Computed values

TiSi$_3$O$_8$ in No. 81 | DFT (PBE) | density 2.047 g/cm³ | mean distance to the nearest neighbour 1.643 Å | lattice constant a 5.232 Å | lattice constant c 7.708 Å | mean distance from the Ti site to its 4 nearest neighbours 1.803 Å
D023 Al$_3$Zr | DFT (r2SCAN) | density 4.156 g/cm³ | mean distance to the nearest neighbour 2.828 Å | lattice constant a 3.998 Å | lattice constant c 17.21 Å | mean distance from the Zr site to its 12 nearest neighbours 2.902 Å [observed: density = 4.098 g/cm³ (X-ray density), a = 4.014, c = 17.32 Å (tetragonal)]
SbBAs$_2$ in No. 156 | rev-vdW-DF2 | density 5.202 g/cm³ | mean distance to the nearest neighbour 2.318 Å | lattice constant a 3.519 Å | mean distance from the As site to its first shell of neighbours 2.292 Å
CrTaCN in No. 160 | DFT (PBEsol) | density 10.99 g/cm³ | mean distance to the nearest neighbour 2.081 Å | lattice constant a 3.064 Å | lattice constant c 14.44 Å | mean distance from the Cr site to its 6 nearest neighbours 2.116 Å
ordered SnS$_{0.5}$Se$_{0.5}$ in No. 74 | DFT (PBE) | density 5.485 g/cm³ | mean distance to the nearest neighbour 2.956 Å | lattice constant a 8.420 Å | lattice constant b 11.91 Å | lattice constant c 8.418 Å
K2NiF4-type ZnRb$_2$F$_4$ in No. 139 | DFT (PBEsol) | density 4.471 g/cm³ | mean distance to the nearest neighbour 2.252 Å | lattice constant a 4.135 Å | lattice constant c 13.57 Å | mean distance from the Zn site to its 6 nearest neighbours 2.049 Å [observed: a = 4.104, c = 13.28 Å (K2NiF4 type)]
CdCuW2O8 in P2 | DFT (PBE) | density 7.529 g/cm³ | mean distance to the nearest neighbour 1.900 Å | lattice constant a 4.894 Å | lattice constant b 6.036 Å | lattice constant c 5.018 Å | β of the conventional cell 92.44 °
Ga$_4$As$_3$N in No. 215 | DFT (PBEsol) | density 5.554 g/cm³ | mean distance to the nearest neighbour 2.198 Å | lattice constant a 5.369 Å | mean distance from the N site to its 4 nearest neighbours 2.062 Å
fct PtFe | DFT (PBEsol) | density 15.54 g/cm³ | mean distance to the nearest neighbour 2.657 Å | lattice constant a 2.686 Å | lattice constant c 3.717 Å | mean distance from the Fe site to its 12 nearest neighbours 2.667 Å [observed: a = 2.722, c = 3.7 Å; PtFe (tetraferroplatinum, P4/mmm): density = 15.07 g/cm³]
Nb$_2$Se$_5$ in No. 139 | DFT (LDA) | density 3.606 g/cm³ | mean distance to the nearest neighbour 2.414 Å | lattice constant a 6.711 Å | lattice constant c 11.88 Å | mean distance from the Se site to its 2 nearest neighbours 2.432 Å
GaB$_2$N$_2$P in No. 44 | DFT (PBEsol) | density 2.921 g/cm³ | mean distance to the nearest neighbour 1.602 Å | lattice constant a 2.517 Å | lattice constant b 4.704 Å | lattice constant c 14.44 Å | mean distance from the Ga site to its first shell of neighbours 1.917 Å
BiGaSe2Te in R3m | PBE+D3(BJ) | density 7.197 g/cm³ | mean distance to the nearest neighbour 2.794 Å | lattice constant a 3.976 Å | lattice constant c 28.52 Å | mean distance from the Bi site to its 6 nearest neighbours 3.029 Å